Calculated properties

Experimentally, Sn4As3 (R3m) has a highest zone-centre phonon of 178 cm⁻¹ (single crystal, polarized Raman). PET-OMAD, harmonic, on a structure that the potential relaxed and DFT didn't predicts that rhombohedral Sn₄As₃ in R3̄m, No. 166 (remark: without LO-TO splitting) has a top optical phonon of 163 cm-1.
r²SCANh predicts that cubic TiRu₂Ge in Fm3̄m, No. 225 has a calculated least direct gap of 0.87 eV.
vdW-DF-cx gives Nb5Ge3 in I4/mcm a net moment of 0.00 μB/atom.
As measured, Bi2SrO6 (P-31m) has an optical gap of 1.93 eV (diffuse reflectance). r²SCAN0 gives trigonal Bi₂SrO₆ in P3̄1m, No. 162 (geometry: r2SCAN) a calculated band gap of 3.75 eV.
DFT-r2SCAN predicts that D022 Ni₃V in I4/mmm, No. 139 has a net moment of 0.00 μB/atom.
B3LYP gives rock-salt SrTe in Fm-3m an elastic constant C33 of 70.2 GPa, an elastic constant C44 of 16.6 GPa and an elastic constant C66 of 16.6 GPa.
In the lab, GdSi (Pnma) shows a saturation moment per atom of 3.65 μB (single crystal, in a saturating field, 4.2 K, pulsed-field magnetization up to 40 T). RPBE gives GdSi in Pnma (remark: in its own antiferromagnetic order) a net moment of 0.00 μB/atom.
rVV10 predicts that hexagonal cesium manganese tribromide (CsMnBr₃) in P6₃/mmc, No. 194 has a calculated least direct gap of 1.88 eV.